DFT results

When AlInGaN3 [I4mm] is calculated with PBE, the mass density is 6.259 g/cm³, the mean nearest-neighbour (NN) spacing is 2.016 Å, the lattice parameter along the a axis is 2.962 Å, the c lattice constant is 15.33 Å and the average Al-site bond length (6 nearest neighbors) is 2.214 Å.
When ordered AlTe₀.₂₅Se₀.₂₅S₀.₅ [#42] is calculated with r2SCAN, the mass density is 3.148 g/cm³, the mean nearest-neighbour (NN) spacing is 2.489 Å, the lattice parameter along the a axis is 5.959 Å, the b is 11.12 Å, the c lattice constant is 12.05 Å and the average distance from the Al site to its first coordination shell is 3.009 Å.
We ran PBE on platinum copper silicide (Pt₃Cu₃Si₂) [#47] and found that its mass density is 12.74 g/cm³, its mean nearest-neighbour (NN) spacing is 2.598 Å, its lattice parameter along the a axis is 3.801 Å, its b is 3.981 Å, its c lattice constant is 7.167 Å and its average Cu-site bond length (12 nearest neighbors) is 2.677 Å.
When strontiofluorite (SrF₂) is calculated with PBEsol, the mass density is 4.381 g/cm³, the mean nearest-neighbour (NN) spacing is 2.491 Å, the lattice parameter along the a axis is 5.753 Å and the average Sr-site bond length (8 nearest neighbors) is 2.491 Å. Measurements on it find a density of 4.277 g/cm³ (cubic, single crystal, 300 K) and a = 5.8 Å.
When Ga3AlN4 [P3m1] is calculated with PBEsol, the mass density is 5.440 g/cm³, the mean nearest-neighbour (NN) spacing is 1.925 Å, the lattice parameter along the a axis is 3.165 Å, the c lattice constant is 10.28 Å and the average Ga-site bond length (4 nearest neighbors) is 1.943 Å.
When TiW2Se6 [R-3] is calculated with rev-vdW-DF2, the mass density is 7.918 g/cm³, the mean nearest-neighbour (NN) spacing is 2.543 Å, the lattice parameter along the a axis is 5.845 Å, the c lattice constant is 18.91 Å and the average W-site bond length (6 nearest neighbors) is 2.560 Å.
When TaNbSe5 [Pmm2] is calculated with PBE, the mass density is 5.958 g/cm³, the mean nearest-neighbour (NN) spacing is 2.480 Å, the lattice parameter along the a axis is 4.928 Å, the b is 9.432 Å, the c lattice constant is 8.020 Å and the average distance from the Se site to its first coordination shell is 2.564 Å.
When GeSnO2 [Pmm2] is calculated with rev-vdW-DF2, the mass density is 5.745 g/cm³, the mean nearest-neighbour (NN) spacing is 2.130 Å, the lattice parameter along the a axis is 5.258 Å, the b is 5.271 Å, the c lattice constant is 9.316 Å and the average Ge-site bond length (4 nearest neighbors) is 2.096 Å.
When tantalum tungsten chromium nitride (TaWCrN₃) [#174] is calculated with PBEsol, the mass density is 12.28 g/cm³, the mean nearest-neighbour (NN) spacing is 2.039 Å, the lattice parameter along the a axis is 5.050 Å, the c lattice constant is 2.809 Å and the average Cr-site bond length (6 nearest neighbors) is 2.081 Å.
We ran PBEsol on intermetallic RhCu₂ [#164] and found that its mass density is 10.38 g/cm³, its mean nearest-neighbour (NN) spacing is 2.536 Å, its lattice parameter along the a axis is 2.605 Å, its c lattice constant is 6.258 Å and its average Cu-site bond length (12 nearest neighbors) is 2.580 Å.
When zinc-blende FeN [F-43m] (+1.2% biaxial strain in the (001) plane) is calculated with PBEsol, the mass density is 6.280 g/cm³, the mean nearest-neighbour (NN) spacing is 1.817 Å, the shortest Fe–neighbor distance in the first coordination shell is 1.817 Å, the maximum first-shell bond length around iron is 1.817 Å and the strain component in the direction normal to (001) is -1.735 %.
When Ta4WC5 [R-3m] is calculated with PBEsol, the mass density is 14.85 g/cm³, the mean nearest-neighbour (NN) spacing is 2.205 Å, the lattice parameter along the a axis is 3.127 Å, the c lattice constant is 38.32 Å and the average Ta-site bond length (6 nearest neighbors) is 2.218 Å.
When intermetallic FeCo [#166] is calculated with PBEsol, the mass density is 8.796 g/cm³, the mean nearest-neighbour (NN) spacing is 2.476 Å, the lattice parameter along the a axis is 2.492 Å, the c lattice constant is 12.09 Å and the average Co-site bond length (12 nearest neighbors) is 2.484 Å. Experimentally, FeCo (wairauite, Pm-3m) has a density of 8.23 g/cm³ (calculated from X-ray cell).
When Ba2Si3Ge [P-1] is calculated with PBEsol, the mass density is 4.685 g/cm³, the mean nearest-neighbour (NN) spacing is 2.679 Å, the lattice parameter along the a axis is 6.562 Å, the b is 6.563 Å and the c lattice constant is 7.801 Å.
When yttrium scandium aluminum nitride (YSc₂AlN₄) [#1] (P1 ordering, 58% unlike pairs) is calculated with PBEsol, the mass density is 4.771 g/cm³, the mean nearest-neighbour (NN) spacing is 2.142 Å, the lattice parameter along the a axis is 5.473 Å, the b is 6.323 Å and the c lattice constant is 6.393 Å.
When ordered MgS₀.₂₅Se₀.₇₅ [#8] is calculated with PBEsol, the mass density is 3.018 g/cm³, the mean nearest-neighbour (NN) spacing is 2.511 Å, the lattice parameter along the a axis is 15.20 Å, the b is 4.172 Å, the c lattice constant is 7.221 Å and the β (conventional cell) is 118.3 °.
We ran PBE on lithium bismuth selenide (LiBiSe₂) [#166] and found that its mass density is 6.317 g/cm³, its mean nearest-neighbour (NN) spacing is 2.880 Å, its lattice parameter along the a axis is 4.140 Å, its c lattice constant is 19.86 Å and its average Li-site bond length (6 nearest neighbors) is 2.851 Å.
We ran PBEsol on chromium niobium carbide (CrNbC₂) [#123] and found that its mass density is 7.054 g/cm³, its mean nearest-neighbour (NN) spacing is 2.137 Å, its lattice parameter along the a axis is 3.050 Å, its c lattice constant is 4.275 Å and its average Nb-site bond length (6 nearest neighbors) is 2.150 Å.
We ran PBEsol on MnPd5Ni6 [P4/mmm] and found that its mass density is 10.45 g/cm³, its mean nearest-neighbour (NN) spacing is 2.559 Å, its lattice parameter along the a axis is 2.662 Å, its c lattice constant is 21.07 Å and its average Pd-site bond length (12 nearest neighbors) is 2.617 Å.
We ran PBEsol on intermetallic MgAgZnPb [#216] and found that its mass density is 8.209 g/cm³, its mean nearest-neighbour (NN) spacing is 2.985 Å, its lattice parameter along the a axis is 6.893 Å and its average Pb-site bond length (8 nearest neighbors) is 2.985 Å.
We ran PBEsol on TaCuAl [Cmmm] and found that its mass density is 10.26 g/cm³, its mean nearest-neighbour (NN) spacing is 2.730 Å, its lattice parameter along the a axis is 3.837 Å, its b is 11.79 Å, its c lattice constant is 3.886 Å and its average Cu-site bond length (12 nearest neighbors) is 2.749 Å.
When TaSi₂C₃ [#156] is calculated with PBEsol, the mass density is 6.511 g/cm³, the mean nearest-neighbour (NN) spacing is 1.933 Å, the lattice parameter along the a axis is 3.161 Å, the c lattice constant is 8.052 Å and the average Ta-site bond length (4 nearest neighbors) is 2.067 Å.
When NaPb [P4/mmm] is calculated with PBEsol, the mass density is 6.989 g/cm³, the mean nearest-neighbour (NN) spacing is 3.320 Å, the lattice parameter along the a axis is 3.320 Å, the c lattice constant is 4.961 Å and the average Pb-site bond length (12 nearest neighbors) is 3.384 Å.
We ran PBEsol on fluorite-type PtGa2 [Fm-3m] and found that its mass density is 10.70 g/cm³, its mean nearest-neighbour (NN) spacing is 2.564 Å, its lattice parameter along the a axis is 5.922 Å and its average Pt-site bond length (8 nearest neighbors) is 2.564 Å. When it is measured, a = 5.92 Å (fluorite, 298 K).